{"compound": "S₂SeZn₃", "space_group": "P3m1, no. 156", "system": "point defect Bi_Se (site 1 of 2), 1 in 8", "method": "PET-OMat-S (machine-learned potential)", "ΔE_sub [eV]": 2.96}
{"compound": "Ba2As2Se5", "space_group": "P21", "system": "neutral As vacancy (site 1 of 4), 36-atom cell", "method": "DFT (LDA)", "remark": "doubtful: the moment doesn't fit the electron count, so bands are partly filled on this k-mesh", "computed largest Eg near the Fermi energy [eV]": 0.329, "computed E_LUMO − E_HOMO [eV]": 0.000, "experiment": "undoped Ba2As2Se5 (monoclinic Ba2As2Se5 type, P21): band gap 1.45 eV (powder, diffuse reflectance)"}
{"compound": "Pt2Al3", "space_group": "P-3m1", "system": "(10-10) surface, 10.9 Å film", "method": "PET-OMAD-S (machine-learned potential)", "surface energy γ [J/m^2]": 2.05}
{"compound": "O₅TaV", "space_group": "Pmm2, no. 25", "system": "point defect N_O (site 3 of 6), 5% N", "method": "DFT-r2SCAN", "net spin magnetisation per cell [Bohr magnetons]": 1}